First-principles data

DFT-LDA gives monoclinic Mg3RbKGeP4 (space group P2) (-1.2% [001] uniaxial strain) a strain energy of 0.375 meV per atom and a uniaxial stress (tension positive) of -0.424 GPa.
non-SCC DFTB (tight binding) predicts that 15R-SiC (space group R3m) (-1.6% uniaxial strain along [11-20]) has an average volume per atom of 10.4 Å3/atom. In the lab, unstrained SiC (P3m1) shows a volume of 10.34 Å³/atom (diffraction).
r²SCAN+rVV10 gives tetragonal YSbOS2 (space group P4/nmm) (remark: doubtful: it includes the strain energy of another functional's geometry) a ΔH_f of -1.97 eV atom⁻¹.
DFT (PBEsol) predicts that Cu3Au-type SnPd3 has an a of 3.974 angstrom, a D_calc of 11.59 g cm⁻³, an average nearest-neighbour interatomic distance of 2.810 angstrom and a mean Pd–neighbor distance (12 nearest neighbors) of 2.810 angstrom. Measurements on it find a = 3.97 Å (cubic (fcc)).
PET-OMat-S (machine-learned potential) gives tetragonal Ru2MoMg (space group P4/mmm) a lowest Γ-point phonon frequency excluding acoustic modes (imaginary reported as negative) of 97.82 cm-1.
DFT (PBEsol) gives tetragonal Co2B (space group I4/mcm) a ΔH_f of -0.31 eV atom⁻¹.
DFT-LDA gives rhombohedral ordered Sc0.5Al0.5N (space group R3m) (at p = 16 GPa) an average volume per atom of 11.1 Å3/atom.
HSE06 hybrid DFT predicts that tetragonal TaSi (space group I41md) has an average volume per atom of 16.8 Å3/atom.
PET-OMat-S (machine-learned potential) gives trigonal Pd2LaCaAs2 (space group P-3m1) (+3.6% [11-20] uniaxial strain) a lowest Γ-point phonon frequency excluding acoustic modes (imaginary reported as negative) of 60.12 cm-1.
PBEsol+D3(BJ) predicts that orthorhombic GaInPSb (space group Pmm2) has an average volume per atom of 25.9 Å3/atom.
OFR2 gives orthorhombic Cu4CaBaSi4N2 (space group Cmmm) a ΔH_f of -0.51 eV atom⁻¹.
optB88-vdW gives α-MoB2 (space group P6/mmm) a density of states within about 0.2 eV of the Fermi energy of 0.517 states/eV per atom and a mean magnitude of the group velocity on the Fermi surface of 6.111 10⁵ m/s.
HSE06 hybrid DFT predicts that In2Ga3As3Sb2 (space group R3m) (remark: doubtful: it includes the strain energy of another functional's geometry) has a ΔH_f of -0.29 eV atom⁻¹.
WC predicts that Zr2AgGa (space group P4/mmm) has a density of states within about 0.2 eV of the Fermi energy of 0.851 states/eV per atom and a mean magnitude of the group velocity on the Fermi surface of 3.863 10⁵ m/s.
DFT (PBEsol) gives trigonal Zn4Mg2SeTe5 (space group P3m1) an average volume per atom of 28.6 Å3/atom.
r²SCAN+SOC predicts that rhombohedral ZnAuPdCa (space group R3m) (fixed CaPdCuZn cell) has a density of states within about 0.2 eV of the Fermi energy of 0.344 states/eV per atom and a mean magnitude of the group velocity on the Fermi surface of 7.635 10⁵ m/s.
r²SCAN+SOC predicts that SrAgCu2 (space group R-3m) (remark: doubtful: it includes the strain energy of another functional's geometry) has a ΔH_f of -0.06 eV atom⁻¹.
r2SCAN meta-GGA gives cubic ordered Ge0.625Si0.375 (space group P-43m) a ΔH_f of 0.01 eV atom⁻¹.
vdW-DF2 predicts that orthorhombic ZnRhIrV (space group Imm2) has an average volume per atom of 14.9 Å3/atom.
HSEsol gives tetragonal Ag3ScLa2 (space group P4/mmm) a lowest Γ-point phonon frequency excluding acoustic modes (imaginary reported as negative) of 55.36 cm-1.
BEEF-vdW predicts that orthorhombic La4AsTe3 (space group Cmmm) has a ΔH_f of -1.60 eV atom⁻¹.
mBEEF gives rhombohedral Zn2HgBeS4 (space group R3m) (+1.5% [1-100] uniaxial strain) a calculated minimum direct energy gap of 1.573 eV.
DFT (PBEsol) gives tetragonal Pd2NbHf3 (space group P4mm) a lowest Γ-point phonon frequency excluding acoustic modes (imaginary reported as negative) of 64.09 cm-1.
HSE06 hybrid DFT predicts that triclinic LiYNa2I5Br (space group P1) has a D_calc of 3.753 g cm⁻³, an average nearest-neighbour interatomic distance of 2.943 angstrom, an a of 7.564 angstrom, a unit-cell parameter b of 7.583 angstrom, a lattice constant c of 8.616 angstrom and a mean bond length between the Li site and its 3 nearest neighbours of 2.926 angstrom.
r2SCAN meta-GGA predicts that tetragonal K2NaBr3 (space group I4/mmm) has a D_calc of 2.849 g cm⁻³, an average nearest-neighbour interatomic distance of 3.110 angstrom, an a of 4.561 angstrom, a lattice constant c of 19.11 angstrom and a mean bond length between the Br site and its 6 nearest neighbours of 3.213 angstrom.
r²SCAN+SOC gives tetragonal NiCoHfSi2 (space group I-4m2) a total magnetic moment per atom of 0.24 μB/atom.
r2SCAN meta-GGA predicts that trigonal Al2B6N5P3 (space group P3m1) (-1.5% isotropic strain within the (0001) plane) has a lattice strain Δd/d_0 of the (0001) planes of 0.312 %.
GFN1-xTB (tight binding) gives orthorhombic ordered GaP0.8As0.2 (space group Imm2) a Debye temperature Θ_D from the average sound velocity of 355.8 K.
HSE06 hybrid DFT gives trigonal BaSWO6 (space group P3) (remark: without LO-TO splitting) a highest phonon wavenumber at q = 0 (without LO–TO splitting) of 1040 cm-1.
DFT (PBEsol) gives RbAg5 (space group P6/mmm) (remark: doubtful) a density of states within about 0.2 eV of the Fermi energy of 0.234 states/eV per atom.
AM05 gives hexagonal SnSc4N2S (space group P-6m2) an average volume per atom of 15.3 Å3/atom.
DFT (PBEsol) predicts that monoclinic Ga2Na2Se3Te (space group C2) (fixed Ag2Ga2Se3Te cell) (remark: doubtful: this method may have relaxed the cell to another structure than the given one) has a lowest Γ-point phonon frequency excluding acoustic modes (imaginary reported as negative) of 23.23 cm-1.